Computed values

Crystal & Space group & experimental value & Functional & Remark & Result \\
\hline
SrSn₃Se₄ & R3m, #160 & - & r²SCAN+rVV10 & - & energy of formation -0.9 eV per atom \\
S₃Br₂ & P2/c, #13 & - & r²SCAN+rVV10 & - & net moment 0.0 μB per atom \\
Na2POS2 & C2/m & - & r²SCAN+rVV10 & - & density 2.28 g/cm³; energy above competing phases 73 meV/atom; cohesive energy 3.86 eV/atom \\
HfZrO₄ & P2₁/c, #14 & - & r²SCAN, of the electrons alone, at long wavelengths & - & refractive index 2.216; birefringence 0.059 \\
Na3YIn2O6 & C2/m & - & HSE06 & - & theoretical least direct gap 4.27 eV; density 5.20 g/cm³; energy above competing phases 21 meV/atom \\
Ca₂VN₃ & C2/c, #15 & volume = 14.09 Å³/atom (293 K, diffraction) & r²SCAN+rVV10 & - & volume 14 Å³ per atom \\
CsCa₂V₃O₁₀ & P4/mmm, #123 & - & r²SCAN, averaged at 300 K & - & mean hole mass 3.85 mₑ \\
Be2Si & Fm-3m & - & r²SCAN & - & net moment 0.0 μB per atom \\
YPd2Al & Fm-3m & - & r²SCAN & - & volume 18 Å³ per atom \\
Cs₂AgRhCl₆ & Fm3̄m, #225 & - & r²SCAN+rVV10 & - & volume 26 Å³ per atom \\
Na₄Ba₃SrH₁₂ & Pm, #6 & - & r²SCAN & without LO-TO splitting & top optical phonon 1051 cm⁻¹ \\
NaTlPtSe₂ & Cmc2₁, #36 & - & HSE06 with spin-orbit coupling & - & spin splitting at the conduction edge in HSE06 456 meV; band gap with spin-orbit coupling in HSE06 0.51 eV; share of the valence edge's spins on one axis in HSE06 92 %; spin splitting at the valence edge in HSE06 61 meV; linear coefficient of the valence edge's spin splitting in HSE06 0.54 eV Å; excess of the least direct gap over the band gap with spin-orbit coupling in HSE06 0.70 eV \\
pyrite-type RuS₂ & Pa3̄, #205 & - & r²SCAN & - & electronic permittivity 14.48; lowest optical vibration at Γ 176 cm⁻¹; highest vibration at Γ, with the longitudinal shift 430 cm⁻¹; polar coupling factor 1/ε∞ − 1/ε0 0.0121 \\
LaPd₃ & I4/mmm, #139 & - & r²SCAN+rVV10 & - & energy of formation -0.7 eV per atom \\
LiLaTi₂O₆ & R3, #146 & - & r²SCAN & - & density 4.92 g/cm³; energy above competing phases 59 meV/atom; cohesive energy 6.50 eV/atom \\
Na₂Pb₂O₃ & I2₁3, #199 & - & r²SCAN with spin-orbit coupling & - & spin splitting at the valence edge in r2SCAN 20 meV; Rashba coefficient of the valence edge in r2SCAN 0.61 eV Å; share of the valence edge's spins on one axis in r2SCAN 33 %; overall share of the valence edge's spins on one axis in r2SCAN 33 %; spin splitting at the conduction edge in r2SCAN 145 meV \\